{"formula": "Ba(O₂)₂ (barium superoxide)", "sg": "C2, no. 5", "xc": "HSE06", "computed least direct gap [eV]": 2.36}
{"formula": "Tl2SrCr2O8", "sg": "R-3m", "xc": "r2SCAN", "computed least direct gap [eV]": 2.79, "computed band gap with spin-orbit coupling [eV]": 2.69}
{"formula": "C₁₅H₁₁NO₃", "sg": "P-1, no. 2", "xc": "HSE06", "computed least direct gap [eV]": 3.68, "computed band gap with spin-orbit coupling [eV]": 3.60}
{"formula": "Ca₁₁Al₁₄O₃₂", "sg": "C2, no. 5", "xc": "HSE06", "computed least direct gap [eV]": 4.90, "computed band gap with spin-orbit coupling [eV]": 4.90}
{"formula": "LiCa₂BiSe₄", "sg": "P2/m, no. 10", "xc": "HSE06", "computed least direct gap [eV]": 2.30, "computed band gap with spin-orbit coupling [eV]": 1.58, "computed least direct gap with spin-orbit coupling [eV]": 1.64}
{"formula": "LaInF₆", "sg": "Fm-3m, no. 225", "xc": "HSE06", "computed least direct gap [eV]": 8.37, "computed band gap with spin-orbit coupling [eV]": 8.08}
{"formula": "pyrophyllite dehydroxylate (Al₂Si₄O₁₁)", "xc": "GW (G0W0 from r2SCAN)", "computed least direct gap [eV]": 7.96, "quasiparticle weight at valence top": 0.81, "quasiparticle weight at conduction bottom": 0.88}
{"formula": "CsPdCl₃", "sg": "Ibam, no. 72", "xc": "HSE06", "computed least direct gap [eV]": 3.07, "computed band gap with spin-orbit coupling [eV]": 3.04}
{"formula": "C₆H₂₀N₂S₆", "sg": "P2/c, no. 13", "xc": "HSE06", "computed least direct gap [eV]": 2.88, "computed band gap with spin-orbit coupling [eV]": 2.86}
{"formula": "BaZrO₃ (barium zirconate)", "sg": "I4/mcm, no. 140", "xc": "HSE06", "computed least direct gap [eV]": 4.70, "computed band gap with spin-orbit coupling [eV]": 4.67, "experiment": "BaZrO3 (Pm-3m): band gap 5.02 eV (powder, diffuse reflectance); BaZrO3 (cubic perovskite, Pm-3m): smallest direct gap 4.89 eV (UV-visible transmittance)"}
{"formula": "Y₃InS₆", "sg": "Pnnm, no. 58", "xc": "HSE06", "computed least direct gap [eV]": 1.86, "computed band gap with spin-orbit coupling [eV]": 1.86}
{"formula": "NiFeGaO₄", "sg": "Imma, no. 74", "xc": "r2SCAN+U", "computed least direct gap [eV]": 2.22}
{"formula": "MgCo2Cl6", "sg": "C2/m", "xc": "HSE06", "computed least direct gap [eV]": 4.51}
{"formula": "BeGeN₂", "sg": "Pna2₁, no. 33", "xc": "GW (G0W0 from r2SCAN)", "computed least direct gap [eV]": 5.53, "quasiparticle weight at valence top": 0.80, "quasiparticle weight at conduction bottom": 0.82, "computed band gap with spin-orbit coupling [eV]": 5.53, "computed least direct gap with spin-orbit coupling [eV]": 5.53, "experiment": "BeGeN2 (Pmc21): band gap 4.9 eV (powder, diffuse reflectance)"}
{"formula": "pyrite-type platinum diarsenide", "xc": "HSE06", "computed least direct gap [eV]": 1.43, "computed band gap with spin-orbit coupling [eV]": 0.64, "computed least direct gap with spin-orbit coupling [eV]": 1.36, "experiment": "band gap 0.8 eV (polycrystal, thermal gap, approximate, sintered sample, from 700-1000 K data, resistivity vs temperature)"}
{"formula": "Na₂TlPaTe₄", "sg": "P2/m, no. 10", "xc": "HSE06", "computed least direct gap [eV]": 1.31, "computed band gap with spin-orbit coupling [eV]": 0.78, "computed least direct gap with spin-orbit coupling [eV]": 1.08}
{"formula": "Ag₄B₉Se₉", "sg": "P-1, no. 2", "xc": "HSE06", "computed least direct gap [eV]": 2.06, "computed band gap with spin-orbit coupling [eV]": 1.73}
{"formula": "NaAlH₄ (sodium alanate)", "sg": "I4₁/a, no. 88", "xc": "HSE06", "computed least direct gap [eV]": 5.96, "computed band gap with spin-orbit coupling [eV]": 5.81}
{"formula": "KTlCaCl6", "sg": "P-31c", "xc": "HSE06", "computed least direct gap [eV]": 3.88, "computed band gap with spin-orbit coupling [eV]": 3.87, "computed least direct gap with spin-orbit coupling [eV]": 3.87}
{"formula": "ZnBe3O4", "sg": "I-42m", "xc": "HSE06", "computed least direct gap [eV]": 6.37, "computed band gap with spin-orbit coupling [eV]": 6.37}
{"formula": "Cs₅Br₄Cl", "sg": "I4/mmm, no. 139", "xc": "HSE06", "computed least direct gap [eV]": 5.59, "computed band gap with spin-orbit coupling [eV]": 5.39, "computed least direct gap with spin-orbit coupling [eV]": 5.39}
{"formula": "Hf2TiSe6", "sg": "C2/m", "xc": "HSE06", "computed least direct gap [eV]": 0.67, "computed band gap with spin-orbit coupling [eV]": 0.40, "computed least direct gap with spin-orbit coupling [eV]": 0.47}
{"formula": "Na₃ThBr₇", "sg": "Cm, no. 8", "xc": "HSE06", "computed least direct gap [eV]": 4.91, "computed band gap with spin-orbit coupling [eV]": 4.83, "computed least direct gap with spin-orbit coupling [eV]": 4.83}
{"formula": "CsPdTc₂O₈", "sg": "C2/m, no. 12", "xc": "HSE06", "computed least direct gap [eV]": 1.25}